Calculated properties

MgCdZnO3 (P-3m1)
functional: HSE06
volume: 10.7 Å³ per atom

La4Al2O (I4/mmm)
functional: HSE03
volume: 28.8 Å³ per atom

Na2Ag3F4Br (Cm)
functional: r2SCAN
volume: 16.2 Å³ per atom

Y3GaO6 (Cmc21), at 4 GPa
functional: N12
volume: 12.6 Å³ per atom

CaBr2 (Fm-3m)
functional: r²SCAN+D3(BJ)-ATM
volume: 29.7 Å³ per atom
lab value: CaBr2 (Pnnm): volume 32.74 Å³/atom (diffraction)

LaZn<sub>3</sub> (Pmmn, orthorhombic)
functional: HSE06
volume: 21.4 Å³ per atom

MgZrIrCu (F-43m)
functional: PBEsol
volume: 16.0 Å³ per atom

NaBSiS4 (I-4)
functional: r2SCAN
volume: 20.1 Å³ per atom

BaPtInSn<sub>2</sub> (Imm2, orthorhombic), -0.8% biaxial strain in the (001) plane
functional: rev-vdW-DF2
volume: 28.0 Å³ per atom

Ca<sub>4</sub>N<sub>2</sub>BrI (R-3m, rhombohedral)
functional: BEEF-vdW
volume: 22.4 Å³ per atom

NiZrF<sub>6</sub> (Fm-3m, cubic), -0.75% biaxial strain in the (001) plane
functional: PBE0-1/3
volume: 15.8 Å³ per atom

PdPt2Bi2 (R-3m), +2% biaxial strain in the (0001) plane
functional: OFR2
volume: 21.3 Å³ per atom

In<sub>4</sub>Te<sub>2</sub>SeS (R3m, rhombohedral)
functional: LDA
volume: 29.8 Å³ per atom

Tl<sub>2</sub>HSBr (P2<sub>1</sub>/m, monoclinic), +1% uniaxial strain along [100]
functional: PBEsol
volume: 25.4 Å³ per atom

Y<sub>4</sub>Zr<sub>2</sub>CN<sub>5</sub> (C2/m, monoclinic)
functional: PET-OMat-S (machine-learned potential)
volume: 14.0 Å³ per atom

Mg<sub>3</sub>BN<sub>3</sub> (magnesium boron nitride) (P4/mmm, tetragonal), +1.5% biaxial strain in the (001) plane
functional: r2SCAN
volume: 10.9 Å³ per atom
lab value: unstrained Mg3BN3 (P63/mmc): volume 12.46 Å³/atom (diffraction)